Computed values

Calculations on K2TeO4 (I4/mmm) (start: r²SCAN) with GW (G₀W₀@r2SCAN) yield a theoretical band gap of 3.88 eV.
Calculations on TlFeSe2 (C2/m) with r²SCAN yield a largest atomic moment of 3.28 μB, a magnetisation of 0.00 T and a lead of parallel spins over the best other order of -515 meV per magnetic atom. In the lab, TlFeSe2 (C2/m) shows an ordered moment of 2.1 μB (powder, for Fe, neutron diffraction).
With r²SCAN, we obtain for Cs2RbSrBr5 (P21) a volume of 39.8 Å³/atom.
Calculations on CoGaAl2O6 (R3) (no spin) with r2SCAN+U yield a volume of 8.8 Å³/atom.
Calculations on Ba3Ta2O8 (R-3m) with PBE yield an energy of formation of -2.98 eV/atom.
With r2SCAN+U, we obtain for MnTcF6 (R-3) a net moment of 0.25 μB/atom.
Calculations on Cs4Au2O (I-42m) with r2SCAN+rVV10 yield an energy of formation of -0.63 eV/atom.
With PBE, we obtain for LaCoSi (I41md) a shear modulus of 31.1 GPa and a Young's modulus of 84 GPa.
Calculations on CsYSe2 (P63/mmc) with r2SCAN+rVV10 yield an energy of formation of -2.05 eV/atom.
Calculations on Li4Cr3Mo5O16 (Cm) with r2SCAN+U yield a net moment of 0.57 μB/atom.
Calculations on CsNiI3 (P63/mmc) with r²SCAN yield a volume of 38.7 Å³/atom. In experiments on CsNiI3 (P63/mmc), the volume is 36.41 Å³/atom (100 K, diffraction).
With PBEsol+DMFT at 600 K with a fixed double counting, we obtain for BaTiFeAs2 (I-4m2) (double counting: fixed, kelvin: 600) a magnetic ions' share of the states at the poorer edge of the gap by DMFT, taken as 0 if there is no gap or a wide band sets it of 0.0 %.
With r²SCAN, we obtain for Ca2YSi4 (P-4m2) a largest atomic moment of 0.06 μB, a magnetisation of 0.05 T, a size of the spin polarisation at Fermi level of 9 % and a lead of parallel spins over the best other order of 8.2 meV per magnetic atom.
Calculations on Gd2Mn2I (P-6m2) with r2SCAN+rVV10 yield a net moment of 2.99 μB/atom.
With r2SCAN+rVV10, we obtain for Tl2Te (thallous telluride) (P-3m1) a theoretical band gap of 0.22 eV.
Calculations on CsSmS2 (R-3m) with r2SCAN+rVV10 yield a density of 4.82 g/cm³.